Calculated properties

As measured, LuVO4 (I41/amd) has a volume of 12.80 Å³/atom (298 K, diffraction).
Q: What does r2SCAN give for LuVO4 [#63]?
A: The volume per atom is 14.3 Å3/atom.

Task: estimate the r2SCAN result for Ba3Sn2Ge2 [#71].
Answer: volume-normalized absorption cross section of a small nanosphere in water (400–700 nm) 13 μm²/μm³ and volume-normalized absorption cross section of a small nanosphere in water (700–1350 nm) 9.7 μm²/μm³